Crystal; Space group; System; Method; Remark; Calculated energy band gap [eV]; experiment
Sr2ZrSnO6; I4/m; -; HSE06@PBE; -; 6.13; -
SrMgHfZrO6; Pmm2; -; PBE; -; 2.95; -
Ge2BiSbS5; R3m; -; rVV10; doubtful: the gap is so narrow that the bands may be crossed or inverted; 0.07; -
zinc-blende ZnSe; F-43m; (001) in-plane biaxial strain of +3%, no out-of-plane cell relaxation; GW (G₀W₀@PBE); -; 2.01; unstrained ZnSe (cubic, F-43m): band gap 2.8 eV
Ga3AlN4; P3m1; -2.25% uniaxial strain along [0001], other dimensions held; HSE06@PBE; -; 3.63; Al0.25Ga0.75N (alloy, amorphous): optical gap 4.1 eV (film, from transmission cutoff near 300 nm, UV-visible transmission)
hexagonal BaTiO3; P63/mmc; -; HSE06+D3(BJ)-ATM; -; 3.26; BaTiO3 (phase not stated): band gap 3.41 eV (polycrystal, thermal gap extrapolated to 0 K from high-temperature redox enthalpies, high-temperature equilibrium conductivity)
zinc-blende gallium(III) arsenide; -; -; LDA; -; 0.43; band gap 1.4 eV (cubic, 298 K)
CrVSe2Te2; P-6m2; +1.5% biaxial strain in the (0001) plane; rev-vdW-DF2; -; 0.00; -
CdI2-type hafnium(IV) selenide; -; +3% (0001) biaxial strain; PBE+rVV10L; -; 0.58; unstrained HfSe2 (1T octahedral layered, P-3m1): band gap 1.13 eV
Nb; Im-3m; at 8 GPa; r2SCAN; -; 0.00; Nb (Im-3m) at ambient pressure: band gap 0 eV (a metal, no gap)
2H-MoTe2; P63/mmc; +1% biaxial strain in the (0001) plane; GW (G₀W₀@PBE); -; 0.93; unstrained MoTe2 (2H, P63/mmc): band gap 1.0 eV
rock-salt strontia; Fm-3m; at a pressure of 2 GPa; HSE06@PBE; -; 5.02; SrO (Fm-3m) at ambient pressure: band gap 6.0 eV
YIn3N4; R-3m; -; HSE06; -; 1.72; -
Nb2AsP; Imm2; +0.75% uniaxial strain along [001]; RPBE; -; 0.00; -
ordered Ge0.2Si0.8C; I-4; -; LDA; -; 1.48; -
AlBSb2; R3m; at a pressure of 3 GPa; LAK; -; 0.20; -